Computed values

crystal, space group, system, lab value, method, remark, result
HGaO2, "Pnma, #62", keeping the HScO2 lattice, "HGaO2 (α, Pnma): optical gap = 5.27 eV (direct allowed transition, sol-gel dip-coated film on quartz, UV-VIS absorption)", DFT (LDA), -, calculated band gap 1.63 eV
Sn3N4, P63, -, -, DFT-r2SCAN, doubtful: it includes the strain energy of another functional's geometry, energy relative to the P31c structure -3.56 meV/atom
HfZrCl8, "P-1, #2", -2.4% equibiaxial strain in (100), -, optB88-vdW, doubtful, hole mass (harmonic mean over directions) 1.671 m_e
cubic RbCaCl3, -, -, -, DFT-PBE, -, calculated smallest direct gap 5.212 eV
Sb4SeTe5, "R-3m, #166", -1.5% equibiaxial strain in (001), -, DFT (LDA), -, "energy relative to the unstrained cell 3.555 meV/atom; mean in-plane stress, positive in tension -1.261 GPa"
PdAg4Cd2In, "R-3m, #166", at a pressure of 4.5 GPa, -, PET-OMat-S (machine-learned potential), -, volume 18.0 Å³/atom
Hf3NbO8, "P-4m2, #115", +1.6% equibiaxial strain in (110), -, DFT-PBE, -, volume 11.4 Å³/atom
Mn2HgSn, "Pmmm, #47", +3% equibiaxial strain in (100), -, DFT-PBE, -, volume 18.6 Å³/atom
BiCuSeO, "P4/nmm, #129", at a pressure of 10 GPa, -, DFT (LDA), -, lowest optical phonon at the zone centre (negative if imaginary) 69.07 cm⁻¹
SnO2, "C2/c, #15", -, SnO2 (P42/mnm): formation enthalpy = -579 kJ/mol (298 K), DFT-PBEsol, -, formation energy -1.45 eV/atom
Sr2ZrPbO6, P4mm, -, -, DFT-PBEsol, -, calculated smallest direct gap 1.287 eV
InGa3N4, "P-4m2, #115", +1.2% equibiaxial strain in (001), -, DFT-PBEsol, -, "energy relative to the unstrained cell 2.294 meV/atom; mean in-plane stress, positive in tension 2.526 GPa"
Ga4TeSe2S, P3m1, -, -, PBE+D3(BJ), -, formation energy -0.50 eV/atom
cubic SrTiO3, Pm-3m, at 5 GPa, SrTiO3 (Pm-3m) at ambient pressure: smallest direct gap = 3.85 eV (spectroscopic ellipsometry at room temperature), DFT-HSE06, -, calculated smallest direct gap 3.790 eV
BaSr2Zr3O9, Cmmm, -, -, MACE-MPA-0 (machine-learned potential), -, volume 15.0 Å³/atom
Sc2InAlO6, "P-6m2, #187", at a pressure of 16 GPa, -, DFT (LDA), -, mean electron effective mass 0.63 m_e
VMoS5, I4mm, at 8 GPa, -, TPSS, -, density of states within about 0.2 eV of the Fermi level 0.609 states/eV per atom
Ba2Sr2Sn3Si5, "Cm, #8", -1% equibiaxial strain in (001), -, DFT-r2SCAN, -, lattice constant a 12.98 Å; lattice constant b 4.220 Å; lattice constant c 13.25 Å; density 4.667 g/cm³; mean distance to the nearest neighbour 2.765 Å; shortest distance from Ba to its first shell of neighbours 3.142 Å
Mg4HfSiO8, "C2/m, #12", -, -, DFT-PBE, doubtful, calculated band gap 3.30 eV
Sc2Ge2Te5, P-3m1, +1.5% biaxial strain in the (0001) plane, -, rev-vdW-DF2, -, lattice constant a 4.231 Å; lattice constant c 16.88 Å; density 5.541 g/cm³; mean distance to the nearest neighbour 2.930 Å; shortest distance from Te to its first shell of neighbours 2.854 Å; longest distance from Te to its first shell of neighbours 3.081 Å
TiWAl2Co2, "P-4m2, #115", -, -, PET-OMat-S (machine-learned potential), -, energy relative to the Imm2 order 82.62 meV/atom
rutile GeO2, "P42/mnm, #136", -, "band gap = 4.68 eV (rutile, 10 K, optical absorption)", HSE03, -, calculated smallest direct gap 3.147 eV
Na5Cl3Br2, "Immm, #71", -, -, PET-OMat-S (machine-learned potential), -, formation energy -1.84 eV/atom
RuCoPtAg, Pmmm, at 3 GPa, -, LDA (VWN), -, net magnetic moment 0.63 μB/atom
AlNbTe2, "P-3m1, #164", -, -, MACE-MPA-0 (machine-learned potential), -, volume 24.2 Å³/atom
Na2TaNbO6, "R-3, #148", -, -, GW (G0W0@PBEsol), -, calculated band gap 3.52 eV
SnGeSi6, "Cm, #8", -0.8% equibiaxial strain in (010), -, PET-MAD-S 1.6 (machine-learned potential), -, volume 21.9 Å³/atom
CdZn5O6, "R3, #146", keeping the MgZn5O6 lattice, -, DFT-r2SCAN, -, calculated band gap 0.95 eV
Nb2Re2Se7Te, Pm, -1.5% biaxial strain in the (001) plane, -, optB88-vdW, -, density of states within about 0.4 eV of the Fermi level 0.517 states/eV per atom
LiBiO3, "R-3c, #167", -, -, DFT-PBE, -, density 7.068 g/cm³; mean distance to the nearest neighbour 1.966 Å; lattice constant a 5.452 Å; lattice constant c 14.45 Å; mean distance from the Bi site to its 6 nearest neighbours 2.138 Å
Al2PAs, "P3m1, #156", +1% equibiaxial strain in (0001), -, GFN1-xTB (tight binding), -, volume 21.8 Å³/atom
TiSiC2, "P3m1, #156", -0.8% equibiaxial strain in (11-20), -, DFT (LDA), "doubtful: the k-points may have missed a band edge, or a crossing of bands", calculated band gap 1.00 eV